Computed values

antimonselite (Sb2Se3) / r2SCAN+D3(BJ) / lowest optical phonon at the zone centre (negative if imaginary) 17.65 cm⁻¹
Zr2AlC [P63/mmc], on the lattice of Nb2AlC / PET-OMat-S (machine-learned potential) / lowest optical phonon at the zone centre (negative if imaginary) 80.60 cm⁻¹
Cu2RhTa [I4/mmm] / GGA-PBEsol / lowest optical phonon at the zone centre (negative if imaginary) 149.7 cm⁻¹ / resistivity from phonons at 300 K (in the basal plane) 29.32 μΩ cm / resistivity from phonons at 300 K (along c) 76.45 μΩ cm / electron-phonon coupling constant λ 0.744 / electrons' mean free path at 300 K 4.750 nm
ceria (CeO2), +0.5% equibiaxial strain in (111) / PET-OMat-S+D3(BJ) (machine-learned potential) / lowest optical phonon at the zone centre (negative if imaginary) 269.9 cm⁻¹ / mean lattice thermal conductivity at 300 K 13.75 W/(m K) / lattice thermal conductivity across the c axis at 300 K 13.42 W/(m K) / lattice thermal conductivity along the c axis at 300 K 14.41 W/(m K) / mean lattice thermal conductivity at 300 K with a single isotope of each element 13.77 W/(m K) [expt.: unstrained CeO2 (Fm-3m): thermal conductivity = 10.8 W/(m K) (300 K), thermal conductivity = 11.5 W/(m K) (ceramic, 310.9 K, bulk density 6.20 g/cm3), thermal conductivity = 12 W/(m K) (300 K, technical insulator ceramic, not fully dense)]
ScGaAl2N4 [P-42m] / GGA-PBEsol / lowest optical phonon at the zone centre (negative if imaginary) 206.5 cm⁻¹ / mean electronic relative permittivity 5.708 / long-wavelength refractive index (mean over directions) 2.389 / birefringence (extraordinary less ordinary index) 0.015
NaAgTe [P63/mmc] / SevenNet-0 (machine-learned potential) / lowest optical phonon at the zone centre (negative if imaginary) 25.97 cm⁻¹
NbO6SnTa [Cm], +0.5% equibiaxial strain in (001) / HSE06 hybrid DFT / lowest optical phonon at the zone centre (negative if imaginary) -68.41 cm⁻¹
BIn3P4 [R3m], lattice fixed to that of Ga3BP4 / GGA-PBEsol / lowest optical phonon at the zone centre (negative if imaginary) -48.49 cm⁻¹